compound & symmetry & system & theory & remark & result & expt. \\
\hline
orthorhombic Zn$_6$Au$_2$CuNb$_3$ & Cmmm & - & r2SCAN+SOC & - & DOS within ~0.4 eV of E$_F$ 0.380 states/eV per atom; energy relative to the composition-weighted average of NbCuZn$_2$ and NbAuZn$_2$ in their P4/mmm forms -6.713 meV per atom & - \\
rhombohedral Cu$_2$MgSr & R-3m & - & DFT-r2SCAN & without LO-TO splitting & maximum zone-center phonon frequency (no LO-TO splitting) 301 cm-1 & - \\
O1-nickel(IV) oxide & - & uniaxial strain ε = -0.75% along [1-100] & PBEsol+DMFT & - & max. long-lived d moment (PM state) 0.050 μ_B; largest unscreened (instantaneous) d-shell local moment 1.197 μ_B & - \\
pyrochlore lutetium dititanate & Fd-3m & (001) in-plane biaxial strain of +1% & r2SCAN+D3(BJ)-ATM & without LO-TO splitting & maximum zone-center phonon frequency (no LO-TO splitting) 801 cm-1 & - \\
cubic GaTi$_3$ & Pm-3m & - & PET-OMAD-S (machine-learned potential) & - & average volume per atom 15.6 A^3/atom & GaTi3 (P63/mmc): volume = 16.54 Å³/atom (diffraction) \\
rhombohedral SmKTe$_2$ & R-3m & - & BEEF-vdW & doubtful: it includes the strain energy of another functional's geometry & formation energy per atom -1.28 eV/atom & - \\
CaOsPtSi2 & I-4m2 & - & DFT-HSE06 & - & DOS within ~0.2 eV of E$_F$ 0.234 states/eV per atom; polycrystalline shear modulus in the Voigt-Reuss-Hill approximation 98.16 GPa; modulus of elasticity (Hill average) 241.6 GPa; elastic constant C$_{11}$ 300.9 GPa; elastic constant C$_{12}$ 111.3 GPa; elastic constant C$_{13}$ 77.19 GPa & - \\
RbGeSbBr6 & P312 & - & SevenNet-l3i5 (machine-learned potential) & without LO-TO splitting & maximum zone-center phonon frequency (no LO-TO splitting) 175 cm-1 & - \\
triclinic Pd$_2$P$_4$S$_5$O$_7$ & P1 & - & WC & doubtful: it includes the strain energy of another functional's geometry & energy relative to the composition-weighted average of PdP$_2$O$_6$ and PdP$_2$S$_6$ in their Pmna forms -3.971 meV per atom & - \\
monoclinic tribarium tungstate & C2/m & - & DFT-PBEsol & - & static dielectric constant κ 31.0 & - \\
zinc-blende MgSe & F-43m & -2.25% biaxial strain in the (110) plane & MS1 & - & total energy per atom referenced to zero strain 7.125 meV per atom; direction-averaged in-plane stress σ$_{ip}$ (positive for tension) -1.869 GPa & - \\
triclinic GaYZnSe$_2$STe & P1 & - & DFT-PBEsol & - & D$_{calc}$ 4.944 g/cm3; mean NN distance 2.418 Å; a 6.035 Å; unit cell dimension b 6.249 Å; cell length c 6.301 Å; ⟨d$_{NN}$⟩ (Y site, 4-fold coordination) 2.837 Å & - \\
triclinic Nb$_5$TaK$_2$O$_{16}$ & P1 & - & DFT-PBEsol & doubtful: the cell isn't fully relaxed; without LO-TO splitting & maximum zone-center phonon frequency (no LO-TO splitting) 889 cm-1 & - \\
SrTaNO2 & Ima2 & - & optB88-vdW & - & calculated lowest direct bandgap 0.956 eV & SrTaNO2 (tetragonal perovskite, I4/mcm): band gap = 2.1 eV (powder, diffuse reflectance) \\
rhombohedral TlGdS$_2$ & R-3m & - & DFT (LDA) & - & largest on-site spin moment 6.905 μ_B & - \\
stannite SnCdAg$_2$S$_4$ & - & - & DFT-r2SCAN & - & formation energy per atom -0.47 eV/atom & SnCdAg2S4 (phase not stated): formation enthalpy = -383.3 kJ/mol (298 K) \\